Calculated properties

PBEsol+DMFT gives AlNi8 in I4/mmm, No. 139 a largest lasting magnetic moment of any d shell in the paramagnetic regime of 0.229 μB, a maximum equal-time d-shell moment of 1.025 μB and a quasiparticle mass enhancement factor m*/mb of 1.971.

r2SCAN+D3(BJ) gives C4H5BrN2O in P-1, No. 2 (at p = 2 GPa) a V/N of 9.6 Å^3/atom. Experimentally, C4H5BrN2O (P-1) at ambient pressure has a volume of 11.53 Å³/atom (293 K, diffraction).

SCAN predicts that Ta2Mo2CN3 in P3m1 (+1% uniaxial strain along [0001], other dimensions held) has a density of states within about 0.2 eV of the Fermi energy of 0.315 states/eV per atom.

r2SCAN meta-GGA predicts that Ge2Ni4Si2Ti3 in Immm, No. 71 ((001) biaxial strain, ε = +2%) has a V/N of 13.6 Å^3/atom.